compound; space group; case; functional; remark; result; experiment
cubic Cu8O2SeS; F-43m; -3% equibiaxial strain in (001), other strain components zero; DFT-PBEsol; -; "hole effective mass (harmonic mean over directions) 0.303 mₑ; average in-plane normal stress (+ tensile, − compressive) -6.493 GPa"; -
BiSbTe3; -; 2D form, isotropic in-plane strain of -1%; DFT-PBEsol; -; CBM effective mass 0.09 mₑ; -
triclinic VNbZnCdO7; P1; -; DFT-PBEsol; -; hole effective mass (harmonic mean over directions) 2.426 mₑ; -
trigonal Al2ZnGeO6; P-3m1; -; optB88-vdW; -; calculated E_gap 0.0 eV; -
tetragonal TiBaO3; P4mm; uniaxially strained by -3% along [001]; DFT-PBE; -; "E_strained − E_unstrained 2.651 meV atom⁻¹; σ (uniaxial, tension positive) -2.071 GPa"; -
hexagonal BSb; P63/mmc; -; rev-vdW-DF2; -; "density 4.748 g/cm³; average nearest-neighbour interatomic distance 2.151 Å; unit-cell parameter a 3.726 Å; avg. NN distance at the Sb site (3 neighbors) 2.151 Å"; -
trigonal YLuO3; P3m1; -; DFT-PBE; -; mean atomic volume 13 Å3/atom; -
Eu2SeTe; R-3m; +0.8% biaxial strain in the (0001) plane; DFT-PBE; -; magnetic moment per atom 3.5 μ_B/atom; -
HgBe4Te5; I-4; -; DFT-PBEsol; -; CBM effective mass 0.44 mₑ; -
tetragonal C3Sn; P-4m2; -; DFT (r2SCAN); -; "density 6.223 g/cm³; average nearest-neighbour interatomic distance 1.808 Å; unit-cell parameter a 2.982 Å; c 4.645 Å; avg. NN distance at the C site (4 neighbors) 1.841 Å"; -
rhombohedral Al2LuLaO6; R32; -; DFT-PBE; doubtful: it includes the strain energy of another functional's geometry; ΔE_f -3.2 eV per atom; -
orthorhombic ordered Mg0.25Zn0.75Te; Amm2; +1.5% (001) biaxial strain; hybrid DFT (HSE06); -; calculated E_gap 2.0 eV; unstrained Mg0.25Zn0.75Te (alloy, F-43m): band gap 2.4 eV (UV-vis-NIR transmittance)
orthorhombic AlGaYN3; Amm2; -; DFT-PBE; doubtful: it includes the strain energy of another functional's geometry; ΔE_f -0.7 eV per atom; -
B2 TaRu; Pm-3m; -; DFT (LDA); -; electronic density of states near the Fermi level (within about 0.2 eV) 1.447 states/eV per atom; -
cubic ordered Zn0.25Cd0.75O; P-43m; -1% (111) biaxial strain; DFT-PBE; -; "unit-cell parameter a 4.994 Å; density 6.222 g/cm³; average nearest-neighbour interatomic distance 2.086 Å; d_min(Zn–first shell) 2.006 Å; maximum distance from Zn to its first-shell neighbors 2.009 Å; out-of-plane strain ε_⊥ for the (111) orientation 1.048 %"; -
Fe3AuAlB7; Pm; -; DFT-PBE; -; "electronic density of states near the Fermi level (within about 0.4 eV) 0.362 states/eV per atom; largest on-site spin moment 0.000 Bohr magnetons"; -
rhombohedral SnNi2Sc2Te; R3m; external pressure of 3 GPa; DFT-PBEsol; -; calculated direct band gap 0.757 eV; -
orthorhombic GeSiCSn; Pmm2; external pressure of 4 GPa; DFT (r2SCAN); -; "maximum distance from C to its first-shell neighbors 1.889 Å; volume change -3.680 %"; -
CuPt-ordered Ga0.5Al0.5As; R3m; -; DFT-PBE; -; calculated E_gap 0.7 eV; -
hexagonal MoSSe; P-6m2; -; GLLB-SC; -; CBM effective mass 0.58 mₑ; -
trigonal ordered SnS1.6Se0.4; P3m1; -; PBE+D3(BJ); -; CBM effective mass 0.38 mₑ; -
cubic Hg2O; Pn-3m; external pressure of 2 GPa; DFT (LDA); -; mean atomic volume 21 Å3/atom; -
orthorhombic TiHf2O6; Immm; external pressure of 2 GPa; DFT-PBEsol; -; "maximum distance from Ti to its first-shell neighbors 2.121 Å; volume change -0.747 %"; -
trigonal V3WC4; P-3m1; -; GFN1-xTB (tight binding); -; "arithmetic mean of the Voigt and Reuss shear moduli 116.8 GPa; polycrystalline Young's modulus (Hill) 292.2 GPa; elastic constant C11 368.8 GPa; elastic constant C12 106.1 GPa; elastic constant C13 106.0 GPa; elastic constant C33 381.1 GPa"; -